Task: estimate the rigid-ion Morse (force field) result for Li8TiGeO8 (Amm2).
Answer: lowest optical phonon frequency at Γ (imaginary shown as negative) 112.4 cm⁻¹

Q: What does GGA-PBEsol give for NaZnAs (P4/nmm) (+2.25% biaxial strain in the (001) plane, other dimensions held)?
A: The lowest optical phonon frequency at Γ (imaginary shown as negative) is 47.61 cm⁻¹.

Q: What does AM05 give for HfTa (P4/mmm)?
A: The lowest optical phonon frequency at Γ (imaginary shown as negative) is 67.16 cm⁻¹.

Q: What does GGA-PBEsol give for matlockite (PbFCl) (P4/nmm) (at 4 GPa)?
A: The lowest optical phonon frequency at Γ (imaginary shown as negative) is 54.97 cm⁻¹, the average ε∞ is 4.967, the direction-averaged n(0) is 2.229 and the Δn (ne − no) is -0.136.
Experiment gives PbFCl (P4/nmm) at ambient pressure a refractive index of 2.15 (single crystal, at 420 nm).

Task: estimate the r²SCAN result for GaIn4P4As (R3m, #160).
Answer: lowest optical phonon frequency at Γ (imaginary shown as negative) 37.17 cm⁻¹

Q: What does MACE-MPA-0 (machine-learned potential) give for PbSi2N4 (Pm, #6)?
A: The lowest optical phonon frequency at Γ (imaginary shown as negative) is 41.86 cm⁻¹.

Task: estimate the PET-OMat-S (machine-learned potential) result for Cd2NbC2 (Imm2, #44).
Answer: lowest optical phonon frequency at Γ (imaginary shown as negative) -43.96 cm⁻¹

Q: What does GGA-PBEsol give for a sheet of GeSe (-1.5% biaxial strain in its plane)?
A: The lowest optical phonon frequency at Γ (imaginary shown as negative) is 70.42 cm⁻¹.

Task: estimate the MACE-MPA-0 (machine-learned potential) result for GdScO3 (P3m1).
Answer: lowest optical phonon frequency at Γ (imaginary shown as negative) 134.5 cm⁻¹

Task: estimate the GGA-PBE result for CeB6 (Pm-3m, #221) (+1% strain applied along the [111] axis).
Answer: lowest optical phonon frequency at Γ (imaginary shown as negative) 161.8 cm⁻¹

Q: What does PET-OMat-S (machine-learned potential) give for a sheet of Ga2TeSe (uniaxial ε = -1% along the shortest lattice translation)?
A: The lowest optical phonon frequency at Γ (imaginary shown as negative) is 45.19 cm⁻¹.

Task: estimate the GFN1-xTB (tight binding) result for a sheet of WSSe (+2% uniaxial strain in its plane, at right angles to a shortest lattice vector).
Answer: lowest optical phonon frequency at Γ (imaginary shown as negative) 96.06 cm⁻¹

Q: What does DFT-LDA give for tetradymite-type Sb2SeTe2 (R-3m, #166)?
A: The lowest optical phonon frequency at Γ (imaginary shown as negative) is 50.66 cm⁻¹.

Task: estimate the non-SCC DFTB (tight binding) result for α-quartz SiO2 (P3221, #154) ((0001)-plane biaxial strain: -2%).
Answer: lowest optical phonon frequency at Γ (imaginary shown as negative) 120.2 cm⁻¹

Q: What does GFN1-xTB (tight binding) give for In3PAs2 (I-4m2, #119)?
A: The lowest optical phonon frequency at Γ (imaginary shown as negative) is 23.45 cm⁻¹.

Q: What does EAM (force field) give for B11 ZrAg (remark: doubtful: it relaxed to a cell whose proportions differ from the given one's by over 8%)?
A: The lowest optical phonon frequency at Γ (imaginary shown as negative) is 116.5 cm⁻¹.

Task: estimate the GGA-PBEsol result for NaCO2 (P21/c, #14) (-0.5% strain applied along the [010] axis).
Answer: lowest optical phonon frequency at Γ (imaginary shown as negative) 55.57 cm⁻¹, average ε∞ 2.360 and direction-averaged n(0) 1.536
In the lab, unstrained NaCO2 (P21/c) shows a refractive index of 1.592 (at 589 nm, greatest principal value).

Task: estimate the PET-MAD-S 1.6 (machine-learned potential) result for Rb4PBr (P-6m2, #187).
Answer: lowest optical phonon frequency at Γ (imaginary shown as negative) 16.74 cm⁻¹

Task: estimate the DFT-LDA result for CuAu-ordered Ga2SbAs (P-4m2, #115) (+1.6% biaxial strain in (110), no Poisson relaxation).
Answer: lowest optical phonon frequency at Γ (imaginary shown as negative) 64.88 cm⁻¹

Task: estimate the PET-OMAD-S+D3(BJ) (machine-learned potential) result for ZrSSe (P3m1, #156) (+1.2% strain applied along the [11-20] axis).
Answer: lowest optical phonon frequency at Γ (imaginary shown as negative) 127.4 cm⁻¹

Q: What does Stillinger-Weber (force field) give for a sheet of WMoSe4 (-1% in-plane biaxial strain)?
A: The lowest optical phonon frequency at Γ (imaginary shown as negative) is 121.9 cm⁻¹.

Q: What does GGA-PBEsol give for a sheet of NbSe2 (-1.2% biaxial strain in its plane)?
A: The lowest optical phonon frequency at Γ (imaginary shown as negative) is 125.8 cm⁻¹.

Task: estimate the MACE-MPA-0 (machine-learned potential) result for In2GeSnO7 (Cm, #8).
Answer: lowest optical phonon frequency at Γ (imaginary shown as negative) 74.72 cm⁻¹

Q: What does EAM (force field) give for AgCu2Al (P-6m2, #187)?
A: The lowest optical phonon frequency at Γ (imaginary shown as negative) is 60.30 cm⁻¹.

Q: What does MACE-MPA-0 (machine-learned potential) give for GeSi3 (C2, #5) ((001)-plane biaxial strain: -4.5%)?
A: The lowest optical phonon frequency at Γ (imaginary shown as negative) is 76.46 cm⁻¹.

Task: estimate the SevenNet-l3i5+D3(BJ) (machine-learned potential) result for MoSSe (P-6m2, #187) (-0.5% strain applied along the [0001] axis).
Answer: lowest optical phonon frequency at Γ (imaginary shown as negative) 17.86 cm⁻¹

Task: estimate the MACE-MPA-0 (machine-learned potential) result for MnFeCo3Ni3 (R-3m, #166).
Answer: lowest optical phonon frequency at Γ (imaginary shown as negative) 106.8 cm⁻¹

Task: estimate the GGA-PBE result for tetragonal NaAlH4 (-4.5% biaxial strain in (001), no Poisson relaxation).
Answer: lowest optical phonon frequency at Γ (imaginary shown as negative) 113.5 cm⁻¹, average ε∞ 3.397, direction-averaged n(0) 1.843 and Δn (ne − no) 0.059

Task: estimate the GGA-PBE result for GaAlP2 (P-4m2, #115) ((001)-plane biaxial strain: +1.5%).
Answer: lowest optical phonon frequency at Γ (imaginary shown as negative) 94.27 cm⁻¹

Task: estimate the GGA-PBE result for InGa2PAs2 (P3m1, #156).
Answer: lowest optical phonon frequency at Γ (imaginary shown as negative) 45.71 cm⁻¹

Task: estimate the CHGNet 0.3.0+D3(BJ) (machine-learned potential) result for Ga3NAs2 (I-4m2).
Answer: lowest optical phonon frequency at Γ (imaginary shown as negative) 43.15 cm⁻¹

Q: What does DFT-LDA give for ceria (CeO2) (Fm-3m, #225)?
A: The lowest optical phonon frequency at Γ (imaginary shown as negative) is 295.6 cm⁻¹.